First-principles data

MnZnF4 [P21/c], (010) surface, 9.6 Å film
functional: PBEsol
remark: not the ground state
ionization energy: 5.66 eV

Fr2Se3 [Cmc21], (110) surface, 6.5 Å film
functional: TASK
ionization energy: 3.57 eV

TiO2-II, (110) surface, 10.5 Å film
functional: r2SCAN+rVV10
ionization energy: 7.62 eV
measured: TiO2 (P42/mnm): ionisation energy 8.2 eV ((110) face)

CdZrF6 [Fm-3m], (001) surface, 12.7 Å film
functional: r2SCAN+rVV10
ionization energy: 9.91 eV

SrInAlTe4 [P4/nbm], (100) surface, 12.4 Å film
functional: TM
ionization energy: 5.57 eV

ordered Sr0.2Ca0.8S [C2/m], (100) surface, 17.5 Å film
functional: PBEsol+D3(BJ)
ionization energy: 4.47 eV

Gd2Ge2O7 [C2/m], (110) surface, 5.5 Å film
functional: PBEsol
ionization energy: 6.33 eV

BaV2O6 [C2/m], (010) surface, 5.6 Å film
functional: HISS
ionization energy: 8.87 eV

Sn4PtS8Se2 [Cm], two-dimensional structure, 2 layers
functional: HSE06+D3(BJ)
remark: doubtful: the reference from which the result counts may be unsound
ionization energy: 6.72 eV

Ag2Cu3F8 [C2/m], (110) surface, 5.1 Å film
functional: HSE06
ionization energy: 7.52 eV

CsPdO6I [P312], (11-20) surface, 10.3 Å film
functional: rev-vdW-DF2
ionization energy: 5.91 eV

TlSe-type InGaTe2 [I4/mcm], (100) surface, 16.5 Å film
functional: HSE06
ionization energy: 5.31 eV

BaMgBiH [P4/nmm], (100) surface, 7.1 Å film
functional: EV93
ionization energy: 3.01 eV

In4Se3S, neutral In vacancy (site 8 of 8) in a sheet, 32-atom cell
functional: PBEsol+D3
remark: doubtful
ionization energy: 5.66 eV

Y2MnAsO8 [I-4m2], (100) surface, 7.1 Å film
functional: optPBE-vdW
ionization energy: 5.98 eV

ordered GaTe0.375Se0.625, substitutional As impurity at the Se site (As_Se) (site 1 of 5) in a sheet, 6.67% As
functional: HSE06
remark: doubtful
ionization energy: 6.00 eV

RbKBrI [P4/mmm], (110) surface, 10.4 Å film
functional: HSE06+D3(BJ)
ionization energy: 6.48 eV

PtGeS [Pca21], (010) surface, 11.8 Å film
functional: PBEsol
ionization energy: 5.28 eV

In2Ga4Te5Se [Cm], two-dimensional structure, 1 layer
functional: r2SCAN+D3(BJ)
remark: doubtful
ionization energy: 5.30 eV

LaInOSe2 [Aem2], (110) surface, 10.6 Å film
functional: HISS
ionization energy: 6.37 eV

Fr4OCl2 [I4/mmm], (100) surface, 14.5 Å film
functional: r2SCAN
ionization energy: 2.06 eV

MgCd3Zn2S6 [P31m], (10-10) surface, 12.0 Å film
functional: HSE12
ionization energy: 7.02 eV

Zr2TiS6, two-dimensional structure
functional: HSE06
ionization energy: 6.92 eV

CsNaPH [P3m1], (11-20) surface, 20.3 Å film
functional: PBEsol
ionization energy: 2.93 eV

HgBiAs [R3m], (11-20) surface, 8.0 Å film
functional: HSE12s+SOC
remark: doubtful: this k-mesh is coarse for a metal
ionization energy: 4.63 eV

NaO [Immm], (010) surface, 9.7 Å film
functional: r2SCAN+rVV10
ionization energy: 4.02 eV

Ba2TbSbO6 [Fm-3m], (110) surface, 8.9 Å film
functional: HSEsol
ionization energy: 5.00 eV

HfZr2S3Te3 [P1], two-dimensional structure, 2 layers
functional: HSE06+D3(BJ)
ionization energy: 5.19 eV

Ca4GeS5, (100) film, about 9 Å thick (on the ordered crystal's own axes)
functional: PBEsol
ionization energy: 4.28 eV

ZrS2, slab cut parallel to the (001) plane, about 13 Å thick
functional: LDA
ionization energy: 5.96 eV

Ag2SnSTe2 [Cmc21], (100) surface, 13.2 Å film
functional: r2SCAN+D3(BJ)
ionization energy: 5.09 eV

Th2S2SeH2 [R-3m], sheet, 2 layers
functional: r2SCAN+rVV10
ionization energy: 7.46 eV